Calculated properties

At the DFT-LDA level, B2 ScRu (under biaxial strain of +1% in the (111) plane) shows a volume of 15.6 Å³ per atom. In the lab, unstrained ScRu (Pm-3m) shows a volume of 16.43 Å³/atom (diffraction).